DFT results

Sr4V2O4(Se2O5)(SeO3)4 in Fdd2, on the r2SCAN structure / CAM-B3LYP / calculated minimum direct band gap: 7.30 eV [experiment: band gap = 2.66 eV (powder, UV-vis diffuse reflectance)]
RhSb3 in Im-3 / PBE / volume: 26 Å^3/atom [experiment: volume = 24.59 Å³/atom (diffraction)]
orthorhombic cesium mercury tin selenide (Cs<sub>2</sub>HgSn<sub>3</sub>Se<sub>8</sub>) in P2<sub>1</sub>2<sub>1</sub>2<sub>1</sub> / optB86b-vdW / formation enthalpy: -0.6 eV/atom
Ru4CeP12 in #204 / PBE0 / local spin moment on Ce: 0.92 μB